Formula; Symmetry; Case; experimental value; Functional; Volume per atom [A^3/atom]
rhombohedral graphite (C); R-3m; started as C2/m; volume 8.74 Å³/atom (diffraction); LDA; 8.5
TaSiC2; P6_3mc; -; -; LDA; 11.9
ordered Sn0.5Ge0.5O2; P2_1/c; (001) biaxial strain, ε = +1%; -; PBEsol; 10.9
α-Si3N4; -; -; volume 10.49 Å³/atom (diffraction); LDA; 10.3